Calculations on magnesium scandium sulfide thiospinel (+1.5% uniaxial strain along [001]) with DFT-PBEsol (remark: without LO-TO splitting) yield a maximum zone-center phonon frequency (no LO-TO splitting) of 362 cm^-1.

Calculations on Li4SnSiS6 in Cm with PET-OMat-S (machine-learned potential) yield a bulk modulus B0 of 34 GPa.

Calculations on Mn3Co3Ni in I4mm with DFT-PBEsol (remark: not the ground state) yield an enthalpy of formation of 0.01 eV per atom.

Calculations on orthorhombic GaAl2BP4 in Imm2, no. 44 with PET-OMat-S (machine-learned potential) yield a V/N of 18.6 Å³/atom.

With DFT (r2SCAN), we obtain for monoclinic NaTiHfTe4 in Cm, no. 8 an enthalpy of formation of -0.96 eV per atom.

With PBEsol+SOC, we obtain for CoCu in Pm-3m a net magnetization of 0.72 μB/atom.

Calculations on triclinic C4Br4S3 in P-1, no. 2 (at 3 GPa) with HSE06+D3 yield a V/N of 20.0 Å³/atom.

With DFT (r2SCAN), we obtain for orthorhombic Cr2C (dichromium carbide) in Fddd, no. 70 (-4.5% biaxial strain in the (001) plane) a V/N of 8.3 Å³/atom.

Calculations on orthorhombic BaTi2O5 (barium dititanate) in Pnma, no. 62 with rigid-ion Morse (force field) yield a V/N of 13.8 Å³/atom. When BaTi2O5 (C2) is measured, the volume is 12.70 Å³/atom (293 K, diffraction).

Calculations on monoclinic Co3Au3Sn2 in Pm, no. 6 (on the lattice of Co3Cu3Sn2) with HISS yield a D(E) averaged from about 0.2 eV below to about 0.2 eV above EF of 0.386 states/eV per atom.

With DFT-PBEsol, we obtain for In2CrTeO8 in Cmmm a V/N of 11.8 Å³/atom.

With DFT (r2SCAN), we obtain for tetragonal TaW2SiMo2 in I4/mmm, no. 139 an enthalpy of formation of 0.00 eV per atom.

Calculations on trigonal KAg2TlSe2 in P-3m1, no. 164 with GAM yield a V/N of 30.6 Å³/atom.

Calculations on tetragonal ZrNiGe4 in P4/mmm, no. 123 with MACE-MPA-0 (machine-learned potential) (remark: doubtful: it relaxed to a cell whose proportions differ from the given one's by over 8%) yield a V/N of 18.6 Å³/atom.

Calculations on ZrAu5Ag2 in I4/mmm with WC yield a D(E) averaged from about 0.2 eV below to about 0.2 eV above EF of 0.347 states/eV per atom.

With DFT (r2SCAN), we obtain for rhombohedral TiBi2AlO6 in R3, no. 146 (remark: doubtful: a missing or small moment may come from starting with too little spin, or none) a D(E) averaged from about 0.2 eV below to about 0.2 eV above EF of 0.266 states/eV per atom.